## CNNi8 (space group No. 123), spin polarization neglected
DFT-PBE results
volume: 10.4 Å³/atom

## AlInO3 (space group No. 161)
DFT-PBE results
volume: 10.5 Å³/atom

## FePI (space group Pmn21), -2% uniaxial strain along [010]
revPBE results
volume: 18.9 Å³/atom

## HfWO5 (space group I4mm), at 3 GPa
DFT-PBEsol results
volume: 18.5 Å³/atom

## ZnSn7O8 (space group I4mm)
DFT (LDA) results
volume: 16.6 Å³/atom

## ordered Cd0.5Zn0.5Te (space group No. 156), ε_biax = +1.5% in the (0001) plane
DFT (LDA) results
volume: 31.0 Å³/atom

## ordered Sn0.25Si0.75 (space group No. 51)
PET-OMAD-S (machine-learned potential) results
volume: 22.9 Å³/atom

## CoFeNiPt (space group No. 47), ε_biax = +0.8% in the (001) plane
SevenNet-l3i5 (machine-learned potential) results
volume: 12.4 Å³/atom

## ordered Al0.25In0.75P (space group No. 215), [110] axis strained uniaxially by +1%
PET-OMat-S (machine-learned potential) results
volume: 25.0 Å³/atom

## ordered Hf0.25Zr0.75Se2 (space group No. 65)
SevenNet-0 (machine-learned potential) results
remark: doubtful: it relaxed to a cell whose proportions differ from the given one's by over 8%
volume: 23.7 Å³/atom

## AlN4Y3 (space group No. 215)
MACE-MPA-0 (machine-learned potential) results
volume: 16.4 Å³/atom

## MgTe (space group No. 186), pressurized to 3 GPa
PET-OMat-S (machine-learned potential) results
volume: 32.0 Å³/atom

## Br2HMgNa (space group No. 47), pressurized to 5 GPa
PET-OMat-S (machine-learned potential) results
volume: 19.1 Å³/atom

## MgPb2TeO6 (space group Fm-3m), +0.5% biaxial strain in the (001) plane
CHGNet 0.3.0 (machine-learned potential) results
volume: 13.2 Å³/atom
lab value: unstrained MgPb2TeO6 (Fm-3m): volume = 12.72 Å³/atom (diffraction)

## HfN3TiV (space group No. 156), ε_biax = -0.8% in the (11-20) plane
SevenNet-l3i5 (machine-learned potential) results
volume: 9.9 Å³/atom

## CoCu2Ni (space group No. 156), ε_biax = -2.4% in the (0001) plane
PET-OMat-S (machine-learned potential) results
volume: 10.9 Å³/atom

## thortveitite (O7Sc2Si2) (space group No. 12)
DFT-r2SCAN results
volume: 11.6 Å³/atom
lab value: volume = 11.47 Å³/atom (diffraction)

## Pb2SSe2Sn (space group No. 71), [100] axis strained uniaxially by +0.75%
DFT-PBE results
volume: 28.8 Å³/atom

## AlSi2Y2 (space group No. 71)
DFT-r2SCAN results
volume: 20.3 Å³/atom
lab value: volume = 20.17 Å³/atom (diffraction)

## Al2SeS (space group R3m), at 3 GPa
r²SCAN+rVV10 results
volume: 21.7 Å³/atom

## Al5As7GaIn (space group No. 8), [010] axis strained uniaxially by -2%
PET-OMat-S (machine-learned potential) results
volume: 24.1 Å³/atom

## Ba2ScTaO6 (space group P4/mmm)
DFT-r2SCAN results
volume: 14.0 Å³/atom

## NbSSe (space group P-3m1), P-3m1 order with 15% unlike pairs
PBE+D3(BJ) results
volume: 19.8 Å³/atom

## Cu3Au-type MnPd3
DFT-PBE results
volume: 15.1 Å³/atom
lab value: MnPd3 (I4/mmm): volume = 14.83 Å³/atom (diffraction)

## Na3O3Sb (space group No. 217), pressurized to 6 GPa
MACE-MPA-0 (machine-learned potential) results
volume: 14.2 Å³/atom

## Ga3PAsSb (space group P3m1)
DFT-PBEsol results
volume: 23.6 Å³/atom

## ordered Ge0.25Si0.75 (space group No. 115), ε_biax = +2% in the (100) plane
DFT-r2SCAN results
volume: 21.4 Å³/atom

## ordered ZnS0.5Se0.5 (space group No. 156)
DFT-PBEsol results
volume: 20.8 Å³/atom

## ordered Cd0.25Hg0.75Se0.25Te0.75 (space group No. 123)
MACE-MPA-0 (machine-learned potential) results
volume: 28.3 Å³/atom

## C4Si3V (space group No. 156)
PET-OMAD-S (machine-learned potential) results
volume: 10.6 Å³/atom

## O4RuW (space group No. 65), ε_biax = -1.2% in the (001) plane
PET-MAD-S 1.6 (machine-learned potential) results
volume: 10.8 Å³/atom

## AlCu (space group P4/nmm)
WC results
volume: 13.2 Å³/atom
lab value: AlCu (C2/m): volume = 14.03 Å³/atom (diffraction)